We ran r²SCAN+D3(BJ)-ATM on In3Al2As5 [I-4m2] and found that its volume is 25.8 Å³ per atom. We ran GFN1-xTB (tight binding) on 15R-SiC [R3m, no. 160] and found that its volume is 11.3 Å³ per atom. In the lab, SiC (P3m1) shows a volume of 10.33 Å³/atom (diffraction). We ran DFT-LDA on TaVPt6 [Cmmm] and found that its volume is 14.7 Å³ per atom. When RbN$_{3}$ [R$\bar{3}$m, no. 166] is calculated with r2SCAN meta-GGA, the volume is 23.5 Å³ per atom. We ran r²SCAN+D4 on Mg$_{2}$C$_{3}$ [C2/m, no. 12] and found that its volume is 10.8 Å³ per atom. We ran r²SCAN+SOC on RbIn2IBr2 [I4/mmm] and found that its volume is 41.3 Å³ per atom. When Ta$_{3}$In [Pm$\bar{3}$n, no. 223] is calculated with HSE06 hybrid DFT, the volume is 18.6 Å³ per atom. When LaRh$_{2}$PdB [P4/mmm, no. 123] is calculated with HSE06 hybrid DFT, the volume is 15.6 Å³ per atom.